Task: estimate the PBEsol result for HfZr4O10 in I4/mmm (-1.5% biaxial strain in the (001) plane).
Answer: volume 10.5 Å³/atom

Q: What does PBE give for RbYCr2O6 in P4/mmm?
A: The volume is 11.3 Å³/atom.

Q: What does PET-OMat-S (machine-learned potential) give for beta-cristobalite silicon dioxide in I-42d (P = 5 GPa)?
A: The volume is 13.2 Å³/atom.
Experiment gives SiO2 (P3221) at ambient pressure a volume of 13.03 Å³/atom (diffraction).

Q: What does PBEsol give for AgSnF6 in P-1 ((001) in-plane biaxial strain of -1.5%)?
A: The volume is 13.7 Å³/atom.
Experiment gives unstrained AgSnF6 (P-1) a volume of 14.73 Å³/atom (diffraction).

Task: estimate the MACE-MPA-0 (machine-learned potential) result for Cd2SbI in R-3m.
Answer: volume 31.2 Å³/atom

Task: estimate the r2SCAN+D3(BJ)-ATM result for chalcopyrite copper gallium telluride ((001) in-plane biaxial strain of +1.6%).
Answer: volume 27.3 Å³/atom

Task: estimate the LDA result for TiMoN2 in P-6m2 (+1.6% biaxial strain in the (0001) plane).
Answer: volume 9.7 Å³/atom

Q: What does optB88-vdW give for alpha-PbO2-type SnO2 in Pbcn?
A: The volume is 12.6 Å³/atom.
Measurements on SnO2 (P42/mnm) find a volume of 11.97 Å³/atom (diffraction).